At the PET-OMAD-S (machine-learned potential) level, rhombohedral Li3In2 (space group R-3m, No. 166) (remark: without LO-TO splitting) shows a highest zone-center phonon of 357 cm-1.
At the PET-OMat-S (machine-learned potential) level, trigonal SrBi2O6 (space group P-31m, No. 162) (remark: without LO-TO splitting) shows a highest zone-center phonon of 546 cm-1.
When unstrained SnO2 (rutile, P42/mnm) is measured, the highest zone-centre phonon is 782 cm⁻¹ (single crystal, B2g). According to PET-MAD-S 1.6 (machine-learned potential), rutile tin(IV) oxide (under uniaxial strain of +0.5% in the [001] direction) (remark: without LO-TO splitting) has a highest zone-center phonon of 759 cm-1.
At the PET-OMat-S (machine-learned potential) level, tetragonal BeSnS2 (space group P-4m2, No. 115) (remark: without LO-TO splitting) shows a highest zone-center phonon of 499 cm-1.
When Cu3TaS4 (P-43m) is measured, the highest zone-centre phonon is 413 cm⁻¹ (nanostructure, Raman). At the PET-MAD-S 1.6 (machine-learned potential) level, tetragonal Cu3TaS4 (copper tantalum sulfide) (space group I-42m, No. 121) (remark: without LO-TO splitting) shows a highest zone-center phonon of 394 cm-1.
According to PBEsol, trigonal GaBP2 (space group P3m1, No. 156) (remark: without LO-TO splitting) has a highest zone-center phonon of 707 cm-1.
According to PBEsol, ilmenite-type ZnSiO3 (space group R-3) (remark: without LO-TO splitting) has a highest zone-center phonon of 769 cm-1.
Experimentally, unstrained NbC (Fm-3m) has a zone-centre TO phonon of 17 THz (zone-centre optical mode, TO and LO not distinguished). At the r2SCAN level, rock-salt NbC (space group Fm-3m) (+2.4% uniaxial strain along [110], other dimensions held) (remark: without LO-TO splitting) shows a highest zone-center phonon of 512 cm-1.
According to LDA, AlB2-type yttrium diboride (under uniaxial strain of -1% in the [11-20] direction) (remark: without LO-TO splitting) has a highest zone-center phonon of 663 cm-1.
Experiment gives unstrained ZnO (P63mc) a highest zone-centre phonon of 551.7 cm⁻¹ (single crystal, 10 K, inelastic neutron scattering). According to PBEsol, wurtzite ZnO (space group P63mc) (+1.2% biaxial strain in the (0001) plane) (remark: without LO-TO splitting) has a highest zone-center phonon of 522 cm-1.
When Mg2SiO4 (Fd-3m) is measured, the highest zone-centre phonon is 837 cm⁻¹ (spinel, powder, micro-Raman). According to PBEsol, γ-dimagnesium silicate (remark: without LO-TO splitting) has a highest zone-center phonon of 810 cm-1.
At the EAM (force field) level, γ-titanium monoaluminide (space group P4/mmm, No. 123) (remark: without LO-TO splitting) shows a highest zone-center phonon of 288 cm-1.
According to MEAM (force field), B2 MgY (space group Pm-3m) (+2.4% uniaxial strain along [110]) (remark: without LO-TO splitting) has a highest zone-center phonon of 163 cm-1.
At the r2SCAN level, tetragonal Ta3Ru2Ti (space group P4/mmm, No. 123) (remark: without LO-TO splitting) shows a highest zone-center phonon of 284 cm-1.
According to PBEsol, antifluorite Li2Te (space group Fm-3m) (at 3 GPa) (remark: without LO-TO splitting) has a highest zone-center phonon of 347 cm-1.
According to PBEsol, PdAuSiSb (space group P3m1) (remark: without LO-TO splitting) has a highest zone-center phonon of 210 cm-1.
According to PBEsol, hexagonal KZnAs (space group P63/mmc, No. 194) (under uniaxial strain of +1.5% in the [0001] direction) (remark: without LO-TO splitting) has a highest zone-center phonon of 243 cm-1.
When Mg (P63/mmc) is measured, the highest zone-centre phonon is 7.23 THz (hcp, 290 K, Γ3+ mode, from force-constant fit to measured phonon data). At the EAM (force field) level, hcp Mg (space group P63/mmc) (remark: without LO-TO splitting) shows a highest zone-center phonon of 255 cm-1.
According to PBEsol, tetragonal TiMoC (space group I41md, No. 109) (remark: without LO-TO splitting) has a highest zone-center phonon of 713 cm-1.
According to PET-OMAD-S (machine-learned potential), PtIn2 (space group Fm-3m) (remark: without LO-TO splitting) has a highest zone-center phonon of 137 cm-1.
At the PBEsol level, trigonal NbAl (space group P-3m1, No. 164) (remark: without LO-TO splitting) shows a highest zone-center phonon of 344 cm-1.
At the PBEsol level, rhombohedral CaTiO3 (calcium titanium trioxide) (space group R-3, No. 148) (remark: without LO-TO splitting) shows a highest zone-center phonon of 690 cm-1.
According to EAM (force field), tetragonal Ti2CuAg (space group P4/mmm, No. 123) (remark: without LO-TO splitting) has a highest zone-center phonon of 258 cm-1.
Experiment gives KCl (Fm-3m) at ambient pressure a highest zone-centre phonon of 145.4 cm⁻¹. According to PET-OMAD-S (machine-learned potential), sylvite (muriate of potash) (P = 2 GPa) (remark: without LO-TO splitting) has a highest zone-center phonon of 167 cm-1.